DFT results

1. GeSi3C4(010) surface (Cm, No. 8), film thickness 4.3 Å: DFT-PBE electron affinity 4.67 eV
2. antimony orthophosphate (P21/m, No. 11), 2D form, thickness 1 layer: PBEsol+D3(BJ) electron affinity 2.13 eV
3. α-LiFeO2-type lithium indate(100) surface, film thickness 10.8 Å: DFT-PBEsol electron affinity 3.65 eV
4. alpha-Bi2O3 (P21/c), (010) surface, 8.1 Å film: DFT-PBEsol electron affinity 2.75 eV
5. GaInAsSb(11-20) surface (R3m, No. 160), film thickness 4.4 Å: DFT (LDA) electron affinity 3.85 eV
6. WSSe (P-3m1, No. 164), 2D form, thickness 1 layer: DFT-PBE (remark: doubtful) electron affinity 3.13 eV
7. α-germanium(II) selenide, 2D form, 3-layer slab: DFT-PBEsol electron affinity 3.70 eV; vs experiment: GeSe (Pnma): electron affinity = 4.27 eV (ionisation energy less the band gap)
8. SnGeSe4, In incorporated on the Ge sublattice in a sheet, doped with 25% indium: HSEsol (remark: doubtful: the k-mesh, or the interpolation on it, may be too coarse) electron affinity 6.25 eV
9. Zn2PI(11-20) surface (P3m1, No. 156), film thickness 6.1 Å: revPBE+D3 electron affinity 3.20 eV
10. indium monoiodide, (001) slab, thickness ~12 Å, Au replacing the outermost In atoms: HSEsol electron affinity 4.33 eV
11. TiHf2Se6 (R-3, No. 148), 2D form, thickness 1 layer: PBE+D3(BJ) electron affinity 5.20 eV
12. wurtzite SiGe (P63mc), (10-10) surface, 16.9 Å film, hydrogen-capped: DFT (r2SCAN) electron affinity 3.58 eV
13. titanium(IV) oxide(001) surface (Pnma, No. 62), film thickness 9.1 Å: LAK electron affinity 3.90 eV; vs experiment: TiO2 (phase not stated): electron affinity = 4.1 eV (from conduction band minimum versus vacuum)
14. indium gallium zinc oxide(11-20) surface (R3m, No. 160), film thickness 5.0 Å: DFT-PBEsol electron affinity 4.74 eV
15. tantalum(V) oxide(010) surface (Cmmm, No. 65), film thickness 19.7 Å: DFT-PBE electron affinity 4.63 eV; vs experiment: Ta2O5 (phase not stated): electron affinity = 3.3 eV
16. Al2Ga3P4As(100) surface (Imm2, No. 44), film thickness 3.9 Å: DFT-PBE electron affinity 3.68 eV